DFT results

Sc4In3N7 in R3m, no. 160 / PET-OMAD-S (machine-learned potential) / lowest optical phonon at the zone centre (negative if imaginary): 65.74 cm⁻¹
β-Si3N4 in P63/m, no. 176, started as P63 / PBE / lowest optical phonon at the zone centre (negative if imaginary): 176.4 cm⁻¹ / mean electronic relative permittivity: 4.281 [experiment: electronic permittivity 4]
Ba2SnPbO6 in Fm-3m / r2SCAN / lowest optical phonon at the zone centre (negative if imaginary): -103.9 cm⁻¹
ordered HgS0.25Te0.75 in Pmm2, no. 25 / PBEsol / lowest optical phonon at the zone centre (negative if imaginary): 16.72 cm⁻¹
ice VIII (H2O), +1% biaxial strain in the (001) plane, other dimensions held / PBE+D3(BJ) / lowest optical phonon at the zone centre (negative if imaginary): 181.3 cm⁻¹ / mean electronic relative permittivity: 2.421 [experiment: unstrained H2O (ice I, P63/mmc): electronic permittivity 1.72 (243 K, square of optical refractive index)]
ZnCr2O4 in I41/amd, no. 141 / MACE-MPA-0 (machine-learned potential) (remark: doubtful) / lowest optical phonon at the zone centre (negative if imaginary): 155.7 cm⁻¹
NiSi2 in Fm-3m, -1% uniaxial strain along [111] / GFN1-xTB (tight binding) / lowest optical phonon at the zone centre (negative if imaginary): 175.1 cm⁻¹
Pb2SnTiO6 in Fm-3m, no. 225 / MACE-MPA-0 (machine-learned potential) / lowest optical phonon at the zone centre (negative if imaginary): -142.5 cm⁻¹
TaVN2 in P-6m2, +2% biaxial strain in the (0001) plane / PBEsol / lowest optical phonon at the zone centre (negative if imaginary): 217.4 cm⁻¹
In2GaSb3 in Imm2, no. 44 / PBEsol / lowest optical phonon at the zone centre (negative if imaginary): 39.03 cm⁻¹
alpha-LiGaO2 in R-3m, -0.5% uniaxial strain along [0001] / PBEsol / lowest optical phonon at the zone centre (negative if imaginary): 218.8 cm⁻¹
TlPbI3 in Pm-3m, no. 221, at 2 GPa / MS2 / lowest optical phonon at the zone centre (negative if imaginary): -42.15 cm⁻¹
PbZnSe2 in R-3m, no. 166, -2.4% biaxial strain in the (0001) plane / SevenNet-l3i5 (machine-learned potential) / lowest optical phonon at the zone centre (negative if imaginary): -65.45 cm⁻¹
NiAl2 in P-3m1, no. 164, -2.4% uniaxial strain along [0001] / rev-vdW-DF2 / lowest optical phonon at the zone centre (negative if imaginary): 177.9 cm⁻¹
Bi2O2Te in I4/mmm / CHGNet 0.3.0 (machine-learned potential) / lowest optical phonon at the zone centre (negative if imaginary): 14.35 cm⁻¹
SnSi3O8 in P1 / rigid-ion Morse (force field) (remark: doubtful: it relaxed to a cell whose proportions differ from the given one's by over 8%) / lowest optical phonon at the zone centre (negative if imaginary): 55.85 cm⁻¹